rhombohedral HfZrCN [R3m], B substitutional on C ($\mathrm{B_{C}}$), 1 in 7 by r2SCAN -> mean density of states in a window of roughly ±0.4 eV centred on E$_F$ 0.225 states/eV per atom
hcp Tc [P63/mmc], (0001) surface, 8.8 Å film by PBE -> ⟨d$_{NN}$⟩ 2.587 Å, height difference between the highest and lowest nuclei in the film 6.436 Å, shortest interatomic distance d$_{min}$ 2.587 Å
Sn3Ge4Si5 [P3m1], Ga substituting for Ge (site 4 of 4), 1 in 12 by LDA -> a-axis lattice constant 4.033 Å, lattice constant c 20.18 Å, volumetric strain based on volume per atom -0.225 %
rhombohedral Mg$_4$CdSe$_5$ [R3m], (11-20) surface plane, 8.5 Å film by LAK -> EA 3.49 eV
NaCl-type SrSe, (110) surface plane, 11.0 Å film by LAK (remark: doubtful: it includes the strain energy of another functional's geometry) -> surface energy σ 0.84 J m⁻²
monoclinic AgCuF$_4$ [P2$_1$/c], (001) surface plane, 8.6 Å film by PBE -> vacuum work function 6.93 eV
CdBe3S3Se [P3m1], neutral Be interstitial, 32-atom cell by PBEsol -> calculated largest energy gap near the Fermi level 1.084 eV, calculated electronic gap between occupied and empty levels 0.403 eV
orthorhombic PtSi [Pnma], Au substitutional on Pt ($\mathrm{Au_{Pt}}$), 1 in 16 by PBEsol -> a-axis lattice constant 5.595 Å, b 3.626 Å, lattice constant c 5.914 Å, average distance from the dopant site to its 10 nearest neighbors 2.704 Å, volumetric strain based on volume per atom 0.779 %
monoclinic Ti$_2$SiGe [C2/m], (100) surface plane, 6.5 Å film by PBE -> vacuum work function 3.63 eV
Ga2AlInO6 [R3], neutral Al-on-In antisite, 40-atom cell by PBE -> calculated largest energy gap near the Fermi level 2.783 eV, calculated electronic gap between occupied and empty levels 2.783 eV
delafossite CuGaO$_2$, (11-20) surface plane, 8.9 Å film by B3LYP+D3(BJ) -> calculated lowest direct bandgap 2.480 eV [measured: bulk CuGaO2 (Pna21): band gap = 1.47 eV (powder, diffuse reflectance absorption edge)]
cubic PbF$_2$ [Fm-3m], (111) surface plane, 10.2 Å film by PBEsol -> calculated band gap 4.14 eV [measured: bulk PbF2 (CaF2 type, Fm-3m): band gap = 5.0 eV (approximate)]
monoclinic Cd$_2$ZnCl$_6$ [C2/m] by PBE+D3(BJ) -> E$_{form}$ -1.18 eV per atom
B2 MgAu by RPBE+D3 -> mean density of states in a window of roughly ±0.2 eV centred on E$_F$ 0.271 states/eV per atom, average electron speed at the Fermi level 13.06 10⁵ m/s
orthorhombic PtPdSi$_2$ [Pmn2$_1$], (100) surface plane, 10.6 Å film by PBE -> mean density of states in a window of roughly ±0.2 eV centred on E$_F$ 0.332 states/eV per atom
tetragonal Si$_2$CGe [P-4m2] by PBEsol -> a-axis lattice constant 3.424 Å, lattice constant c 5.080 Å